Simulation summary

## KAu$_{2}$P$_{2}$ in I4/mmm
DFT-PBEsol results
elastic stiffness c33: 129.2 GPa
elastic stiffness c44: 35.11 GPa
unscreened plasma energy averaged over polarisation directions: 4.456 eV
intraband plasma energy for polarisation parallel to the basal plane: 4.034 eV
Drude ħω_p (c-axis component): 5.199 eV
directionally averaged resistivity–mean free path product: 19.40 10⁻¹⁶ Ω m²

## NbTa3 in Immm, at 8 GPa
DFT (LDA) results
density of states within about 0.2 eV of the Fermi energy: 1.279 states/eV per atom
Fermi velocity averaged over the Fermi surface: 4.847 10⁵ m/s

## chalcopyrite ZnGeN$_{2}$
DFT-HSE06 results
atomic volume: 11.3 Å^3/atom
expt.: ZnGeN2 (Pna21): volume 11.40 Å³/atom (diffraction)

## NbOBr$_{2}$ in C2
r2SCAN+D3(BJ)-ATM results
formation energy: -1.91 eV/atom

## HgSe in Pnma
r2SCAN+D3(BJ) results
lattice parameter a: 8.408 angstrom
lattice constant b: 4.162 angstrom
lattice parameter c: 6.320 angstrom
mass density: 8.395 g cm⁻³
average nearest-neighbor distance: 2.567 angstrom
min. Se–1NN distance: 2.567 angstrom
expt.: HgSe (zinc blende, F-43m): density 8.11 g/cm³

## NaGaGe in P6$_{3}$/mmc
DFT-HSE06 results
theoretical E$_{g}$ (direct): 0.976 eV

## Zn5S2SeTe2 in R3m, +1.5% uniaxial strain along [1-100], other dimensions held
DFT-PBEsol results
lowest optical-branch frequency at the BZ center (negative for an imaginary mode): 33.27 cm⁻¹

## SrMg$_{5}$P$_{4}$ in P$\bar{3}$m1
HLE17 results
CBM effective mass: 0.48 m₀

## Cs$_{2}$MgPbS$_{4}$ in I$\bar{4}$2m
DFT-HSE06 results
formation energy: -0.97 eV/atom

## Hf$_{2}$TiAu$_{9}$ in P$\bar{3}$m1
optB88-vdW results
density of states within about 0.4 eV of the Fermi energy: 1.058 states/eV per atom
spin polarisation near the Fermi level: 18.32 %
maximum local spin moment: 1.369 Bohr magnetons

## BaMgZnGa2 in I-4m2, +2% uniaxial strain along [110]
DFT-PBEsol results
lowest optical-branch frequency at the BZ center (negative for an imaginary mode): 80.46 cm⁻¹

## Rb$_{2}$TeBr$_{4}$ in I4/mmm, fixed Rb$_{2}$SeBr$_{4}$ cell
optB88-vdW results
remark: without LO-TO splitting
ω$_{max}$(Γ): 159 cm⁻¹

## LiGaGeSeS$_{3}$ in P1
DFT-HSE06 results
theoretical band gap: 3.63 eV

## Ba$_{2}$ZrSnO$_{6}$ in I4/m
DFT-PBEsol results
formation energy: -2.91 eV/atom

## AgAlS2 in P63/mmc
mBEEF results
formation energy: -0.85 eV/atom

## CsRbMg$_{2}$Sb$_{2}$ in P4mm
PBEsol+D3(BJ) results
theoretical band gap: 0.95 eV